First-principles data

At the revPBE level, the (11-20) surface of Mg3ZnO4 [P3m1] (4.8 Å film) shows an ionization energy of 4.79 eV.
According to DFT-LDA, the neutral S vacancy (VS) (next to 3 Ti) in TiSnS₂Te₂ [P3m1, no. 156] (pure-element reservoirs, 24-atom supercell) has a formation energy of 3.63 eV.
Experimentally, InN (P63mc) has a volume of 15.39 Å³/atom (diffraction). At the r2SCAN meta-GGA level, hexagonal InN shows a volume of 15.6 Å³/atom.
According to DFT (PBEsol), a Pd-for-Cu substitution (PdCu) (site 1 of 3) in CoCu₅ [P-3m1, no. 164] (5% Pd doping) has a density of states within about 0.4 eV of the Fermi level of 0.563 states/eV per atom, a spin polarisation near the Fermi level of -43.86 %, a net spin moment of the cell of 6.768 μB and a largest spin moment on one atom of 1.709 μB.
At the r2SCAN meta-GGA level, the (110) surface of Fe5PtNi4 [Pmmm] (4.2 Å film) (remark: doubtful: it includes the strain energy of another functional's geometry) shows a surface energy of 2.19 J/m2.
When Se (hexagonal, P3121) is measured, the bulk modulus is 9.1 GPa (298 K). According to r2SCAN+D3(BJ), Se [C2, no. 5] has a bulk modulus of 19 GPa.
At the DFT (PBE) level, the (11-20) surface of BaNa2S2 [P-3m1] (13.6 Å film) shows an ionization energy of 4.37 eV.
At the r2SCAN meta-GGA level, a W-for-Na substitution (WNa) in NaSn₅ [P-42₁m, no. 113] (1 out of 4) shows a mean distance from the doped site to its 12 nearest neighbours of 3.622 Å and a change in volume per atom of -1.371 %.
According to SevenNet-l3i5 (machine-learned potential), SrCa₅Nb₂O₈ [I4/mmm, no. 139] has a formation energy of -2.30 eV/atom.
At the rVV10 level, PbGeSe₂ [Pmc2₁, no. 26] shows a formation energy of -0.39 eV/atom.
At the PBE+D3(BJ) level, Pb substituting for Al in MgZnAl4S8 [I-4m2] (1 in 8) (remark: doubtful: it includes the strain energy of another functional's geometry) shows a substitution energy of 3.19 eV.
At the DFT (PBEsol) level, the (10-10) surface of ZrN [P6₃/mmc, no. 194] (film thickness 8.2 Å) shows a mean distance to the nearest neighbour of 2.232 Å, a distance between the film's outermost nuclei of 6.706 Å and a shortest distance between two atoms of 2.170 Å.
According to PET-MAD-S 1.6 (machine-learned potential), Sc₂InAlN₄ [C2/m, no. 12] has a shear modulus (Hill average) of 138.0 GPa and a Young's modulus (Hill average) of 339.1 GPa.
At the BLYP level, FeB-type TiSi [Pnma, no. 62] shows a density of states within about 0.2 eV of the Fermi level of 0.322 states/eV per atom.
According to DFT (PBEsol), the (100) surface of Ga₃AsSb₂ [I-4m2, no. 119] (film thickness 8.4 Å) has an electron affinity of 4.15 eV.
At the MACE-MPA-0+D3(BJ) (machine-learned potential) level, the (100) surface of CdBiS₂Br [C2/m, no. 12] (film thickness 19.9 Å) shows a surface energy of 0.54 J/m2.
At the DFT-LDA level, Pt₄GeSi₃ [Pm, no. 6] shows a density of states within about 0.4 eV of the Fermi level of 0.263 states/eV per atom.
At the r2SCAN meta-GGA level, a Nb-for-Zr substitution (NbZr) in ZrWCO [R3m, no. 160] (1 out of 7) shows a density of states within about 0.4 eV of the Fermi level of 0.299 states/eV per atom.
According to DFT (PBE), the (001) surface of PdAs₂ [C2/c, no. 15] (film thickness 10.6 Å) has a work function of 4.72 eV.
At the MACE-MPA-0 (machine-learned potential) level, HfSiO₄ [Pmmm, no. 47] shows a highest zone-centre vibration of the computed cell of 938.6 cm⁻¹.
According to r2SCAN meta-GGA, the (11-20) surface of MgBe₂As₂ [P-3m1, no. 164] (film thickness 3.8 Å) has a mean distance to the nearest neighbour of 2.289 Å, a distance between the film's outermost nuclei of 2.257 Å and a shortest distance between two atoms of 2.214 Å.
According to DFT (PBEsol), the (11-20) surface of Si₂GeSn [P3m1, no. 156] (6.1-Å-thick slab passivated with hydrogen) has a surface energy relative to the bulk and H2 molecules of 0.218 J/m².
According to r2SCAN meta-GGA, TiGeO4 [Cmmm] has a computed smallest direct gap of 1.718 eV.
At the DFT (PBEsol) level, the (100) surface of MnVSi₂ [P2₁, no. 4] (film thickness 4.6 Å) shows a net magnetic moment of 0.00 μB/atom.
At the DFT (PBEsol) level, the (110) surface of NbRuCoAl [P4mm, no. 99] (film thickness 6.5 Å) shows a surface energy of 2.10 J/m2.
At the RPBE level, the neutral Sn vacancy (VSn) in SnGe₅ [P3m1, no. 156] (24-atom simulation cell) shows a density of states within about 0.4 eV of the Fermi level of 0.241 states/eV per atom.
At the DFT (PBEsol) level, S substituting for As (site 4 of 5) in InGa5PAs5 [P3m1] (1 in 15) (remark: doubtful) shows a substitution energy of 0.17 eV.
At the LDA+U level, scheelite-type AgReO₄ shows a computed widest gap near the Fermi level of 1.899 eV and a computed gap between filled and empty levels of 1.899 eV.
According to PBE+D3(BJ), a 2D sheet of Sn₂SeS₃ [P-3m1, no. 164] (layer count 3) has a mean electron effective mass of 0.39 m_e.
Measurements on LuNi4P2 (P42/mnm) find a band gap of 0 eV (a metal, no gap). According to r2SCAN meta-GGA, LuNi₄P₂ [P4₂/mnm, no. 136] has a computed band gap of 0.00 eV.
At the DFT (PBEsol) level, the (100) surface of Ni₂MnGa [I4/mmm, no. 139] (film thickness 7.5 Å) shows a surface energy of 2.14 J/m2.
According to MACE-MPA-0 (machine-learned potential), the (100) surface of orthorhombic LaScO₃ (film thickness 8.7 Å) has a surface energy of 1.04 J/m2.